Computed values

Task: estimate the r²SCAN result for Cd2STe (space group Pmn21) (at 1.5 GPa).
Answer: average volume per atom 29.0 Å³ per atom

Task: estimate the HSE06 result for HfAsSb (space group No. 129).
Answer: average volume per atom 21.9 Å³ per atom

Q: What does PBEsol+D3(BJ) give for N (space group P63/mmc) (at 1.5 GPa)?
A: The average volume per atom is 16.5 Å³ per atom.

Q: What does HSE06 give for Sn2Ge3 (space group No. 160)?
A: The average volume per atom is 27.6 Å³ per atom.

Q: What does SevenNet-0 (machine-learned potential) give for magnesium nitride (space group No. 194)?
A: The average volume per atom is 12.9 Å³ per atom.

Task: estimate the r²SCAN result for Na2CaGeCl6 (space group No. 146) (-1.5% biaxial strain in the (0001) plane).
Answer: average volume per atom 25.4 Å³ per atom

Q: What does PET-OMat-S (machine-learned potential) give for SiSSe (space group No. 9)?
A: The average volume per atom is 25.6 Å³ per atom.

Q: What does HSE06 give for Ca2SnS4 (space group Pbam)?
A: The average volume per atom is 22.8 Å³ per atom.

Task: estimate the vdW-DF2 result for Rb3AuBr2 (space group Immm).
Answer: average volume per atom 43.3 Å³ per atom

Q: What does r2SCAN+D3(BJ) give for NbO (space group Pm-3m) (at 7.5 GPa)?
A: The average volume per atom is 12.1 Å³ per atom.
Experiment gives NbO (Pm-3m) at ambient pressure a volume of 12.44 Å³/atom (diffraction).

Q: What does r²SCAN give for Zr6AlGa2N3 (space group No. 12)?
A: The average volume per atom is 16.2 Å³ per atom.

Task: estimate the GGA-PBEsol result for TiPdSi (space group No. 189).
Answer: average volume per atom 14.5 Å³ per atom

Task: estimate the GGA-PBEsol result for Sn2PbSiO8 (space group No. 12).
Answer: average volume per atom 11.3 Å³ per atom

Q: What does PBEsol+D3 give for Cd3Hg2Te5 (space group No. 160)?
A: The average volume per atom is 33.6 Å³ per atom.

Q: What does HSE06 give for L12 TiPd3?
A: The average volume per atom is 14.7 Å³ per atom.
Experiment gives TiPd3 (Pm-3m) a volume of 13.94 Å³/atom (diffraction).

Task: estimate the r²SCAN result for cadmium diphosphide (space group No. 98).
Answer: average volume per atom 22.4 Å³ per atom
In experiments on CdP2 (Pna21), the volume is 23.07 Å³/atom (diffraction).